## In2AlP2As (P3m1), neutral P-on-In antisite (next to 3 As and 1 P), 24-atom cell
r²SCAN results
mean radial displacement of the defect's first coordination shell (positive outward): -0.049 Å
maximum atomic displacement in the host lattice: 0.106 Å

## Cu1 P1 Sr1 (P6$_3$/mmc, no. 194)
LAK results
density of states within about 0.4 eV of the Fermi energy: 0.087 states/eV per atom

## alpha-Ge$_3$N$_4$
PW91 results
remark: doubtful: it includes the strain energy of another functional's geometry
formation energy per atom: -0.04 eV/atom
experiment: Ge3N4 (phase not stated): formation enthalpy -65.3 kJ/mol (298 K)

## ZB GaAs, neutral V$_\text{Ga}$, supercell of 32 atoms, under arsenic-rich conditions
SevenNet-l3i5 (machine-learned potential) results
energy of formation: 1.42 eV

## Fe1 Sc1 Ta1 (Fmmm, no. 69)
PBEsol results
formation energy per atom: -0.11 eV/atom

## SnBi2SeS2 (Immm)
PBE results
density of states within about 0.4 eV of the Fermi energy: 0.452 states/eV per atom

## Ni, slab cut parallel to the (0001) plane, thickness ~8 Å, Fe replacing the outermost Ni atoms
LDA results
WF: 5.66 eV

## Li2O (Fm-3m)
PBE results
one-third of the trace of the high-frequency dielectric tensor: 2.924
experiment: electronic permittivity 2.68 (infrared reflectivity)

## Pt1 Zn1 Zr4(100) (C2/m, no. 12), 10.7 Å slab
LDA results
calculated energy gap: 0.00 eV

## Al2 As3 Ga1 In3 P3(010) (Cm, no. 8), 6.1 Å slab
PBEsol results
electron affinity: 4.79 eV

## Hf1 O4 Ti1(001) (P2$_1$/c, no. 14), 7.8 Å slab
PBE results
electron affinity: 3.95 eV

## WMoSe4 (Pmma), sheet, 2 layers
LDA results
calculated energy gap: 1.08 eV
experiment: Mo0.5W0.5Se2 (monolayer, P63/mmc): optical gap 1.57 eV (monolayer, 300 K, photoluminescence)

## Pb1 Te1(110) (Fm$\bar{3}$m, no. 225), 13.5 Å slab
RPBE results
ionization potential: 4.35 eV
experiment: Pb1 Te1 (Fm-3m): ionisation energy 4.9 eV (photoemission threshold)

## Co1 Ni1 Si4 (R$\bar{3}$m, no. 166)
PBE results
density of states within about 0.4 eV of the Fermi energy: 0.206 states/eV per atom

## O8 Si2 Ta1 Y1 (I$\bar{4}$m2, no. 119)
PBEsol results
lattice parameter a: 6.665 Å
c-axis length: 5.934 Å

## ScGe2SbSe5 (P3m1)
rev-vdW-DF2 results
volume: 24.1 Å³ per atom